Hg2WO4 [C2/c] by r2SCAN+U => shear elastic modulus 20 GPa, elastic modulus (E) 53 GPa
hexagonal LuTa7O19 [P-6c2, no. 188] by r2SCAN+rVV10 => cell volume per atom 12.2 Å³ per atom
Li2Cu3Ge [R-3m] by r²SCAN => red-green coordinate a* minus yellow-blue coordinate b* -1.6
hexagonal PbSc3N2 [P63/mmc, no. 194] by r²SCAN => shear elastic modulus 91 GPa, elastic modulus (E) 221 GPa
tetragonal ZnBeSe2 [I-42d, no. 122] by HSE => lattice thermal conductivity along the a axis at 300 K from the Boltzmann transport equation with HSE06 17.83 W/mK, lattice contribution to the thermal conductivity along b at 300 K (Boltzmann transport, HSE06 hybrid functional) 17.83 W/mK, HSE06 lattice thermal conductivity κ_lat in the c direction at 300 K from the phonon Boltzmann equation 18.15 W/mK, mean free path above which phonons carry half of the heat at 300 K (Boltzmann transport, HSE06) 172.4 nm, average isotopically pure lattice thermal conductivity at 300 K (BTE, HSE06) 19.22 W/mK, relative weight of the four-phonon channel in the scattering of phonons that carry heat, from HSE06-based Boltzmann transport at 300 K 8.0 %
B1 magnesium sulfide by G0W0@r2SCAN => calculated minimum direct band gap (G0W0+SOC) 5.72 eV, lowest direct bandgap relative to the fundamental bandgap (one-shot GW with spin-orbit interaction) 0.94 eV
tetragonal BaAu2S2 [I41/amd, no. 141] by r2SCAN+rVV10 => cell volume per atom 26.3 Å³ per atom [experiment: volume 26.10 Å³/atom (293 K, diffraction)]
monoclinic SrGa2As2 [P2/m, no. 10] by r2SCAN, averaged at 300 K, over all directions => avg. mh* 0.39 m_e
perovskite BiRhO3 by r2SCAN+rVV10 => net magnetization 0.00 μ_B/atom
orthorhombic Cd2ZnSe3 [Cmc21, no. 36], temperature: 900, bands: hse06, carriers: electrons, doping: 19 by strained cells' levels (r2SCAN, without spin-orbit coupling) => deformation potential Ξ of the conduction band 4.9 eV
rhombohedral InSb3Se6 [R3m, no. 160] by r2SCAN+rVV10 => cell volume per atom 26.8 Å³ per atom
orthorhombic LaZrO2N [Pnma, no. 62] by r²SCAN => cell volume per atom 14.1 Å³ per atom
chalcopyrite copper aluminum diselenide by Boltzmann equation in r2SCAN => relative coherence contribution to the lattice thermal conductivity at 300 K (BTE, r2SCAN) 1.96 %, anisotropy factor κ_lat(max)/κ_lat(min) at T = 300 K from the BTE with the r2SCAN meta-GGA 1.09, κ_lat along the lowest-conductivity axis (T = 300 K, r²SCAN) 5.56 W/mK, mean relative phonon linewidth at 300 K (BTE, r2SCAN) 1.75 %, directionally averaged lattice thermal conductivity κL at 300 K from the r2SCAN phonon BTE 5.72 W/mK
hexagonal Zr5CSb3 [P63/mcm, no. 193] by phonons alone in PBEsol, at 300 K => 300 K mean free path of conduction electrons 2.3 nm
tetragonal NaGaS2 [I-42d, no. 122] by HSE => calculated smallest direct band-gap energy Eg,dir 3.81 eV
orthorhombic MgCd2O3 [Cmc21, no. 36], temperature: 300 by HSE => HSE06 lattice thermal conductivity κ_lat in the c direction at 300 K from the phonon Boltzmann equation 13.23 W/mK
orthorhombic ordered MgSe0.5S0.5 [Pna21, no. 33], temperature: 600, bands: hse06, carriers: electrons, doping: 19 by AMSET without the carriers' screening of phonons (r2SCAN's bands fitted to HSE06's, with spin-orbit coupling) => AMSET thermopower at n = 10¹⁹ cm⁻³ and T = 600 K -205 uV/K, AMSET-calculated power factor (PF) at 600 K, maximised over electron concentration 2.7 μW/(cm K²), n-type PF_max at 600 K (AMSET, best axis) 2.8 μW/(cm K²), ratio of the maximum n-type power factor along the best axis to the worst-axis power factor at the same carrier concentration (AMSET, 600 K) 1.1, zT_max (n-type, 600 K, assumed κ_lat) 0.14
ZrSnF6 [P2/c] by r2SCAN+rVV10 => cell volume per atom 13.4 Å³ per atom [experiment: volume 13.83 Å³/atom (295 K, diffraction)]
triclinic Cu3Mo2O8(OH)2 [P-1, no. 2], temperature: 300 by Boltzmann equation in PET-OMat, on a structure that the potential relaxed and DFT didn't (remark: without scattering by spins) => lattice thermal conductivity κb at 300 K from BTE calculations with an ML potential 1.29 W/mK, c-axis κ_lat at 300 K from Boltzmann transport with a machine-learned force field 1.73 W/mK
CeCoGe2 [Cmcm] by r²SCAN => density 7.72 g/cm3, E_hull (compound itself excluded from the hull) -18 meV/atom, atomization energy per atom 4.75 eV atom⁻¹, electronic DOS g(EF) 0.83 per eV per atom
(100) cubic zinc peroxide surface by r²SCAN => valence band maximum below the vacuum level 5.38 eV
tetragonal cobalt manganite [I41/amd, no. 141] by r²SCAN => formation energy per atom -1.86 eV atom⁻¹
cubic Ba2ZnTeO6 [Fm-3m, no. 225] by r²SCAN => net magnetization 0.00 μ_B/atom
hexagonal DyHCl2 [P63/mmc, no. 194] by r2SCAN+rVV10 => formation energy per atom -2.13 eV atom⁻¹